First-principles data

[r2SCAN+U] CaNi2(O2)(PO4)2 (C2/m): volume = 11.2 Å³ per atom
[DFT (r2SCAN)] Na3Cu2GaO6 (No. 12): volume = 10.8 Å³ per atom
[DFT-PBEsol] nickel disilicide (NiSi2) (No. 225): volume = 13.0 Å³ per atom [lab value: volume 13.17 Å³/atom (diffraction)]
[DFT (r2SCAN)] TiNiP2 (No. 62): volume = 13.2 Å³ per atom
[r2SCAN+rVV10] ZnSiAsP (Cc): volume = 20.0 Å³ per atom
[r2SCAN+U] Fe2AlO4 spinel: volume = 10.2 Å³ per atom
[DFT (r2SCAN)] Sc4GeS3 (No. 65): volume = 18.6 Å³ per atom
[hybrid DFT (HSE06)] cubic antiperovskite Mg3SbN: volume = 16.4 Å³ per atom
[r2SCANh] La4Sb2O9 (No. 1): volume = 20.0 Å³ per atom
[rev-vdW-DF2] LaHCl2 (No. 194): volume = 22.5 Å³ per atom
[r2SCAN+U] CuVO(SeO3)2 (No. 14): volume = 13.6 Å³ per atom [lab value: volume 13.36 Å³/atom (diffraction)]
[r2SCAN+rVV10] Ba8HgN4 (No. 166): volume = 33.8 Å³ per atom